According to r²SCAN, intermetallic LaCr3Sn (P21/m) has a formation energy of -0.19 eV per atom.
According to r²SCAN, the (001) surface of Mn2GaBi (P4/nmm) has a surface energy γ of 0.12 J/m^2.
According to HSE06, rubidium fluoride (RbF) (Cmcm) has a calculated minimum direct band gap of 7.91 eV. Measurements on RbF (Fm-3m) find a band gap of 10.3 eV.
According to r²SCAN+rVV10, iron nickel palladium arsenide (Fe2Ni2PdAs4) (Cm) has a formation energy of -0.21 eV per atom.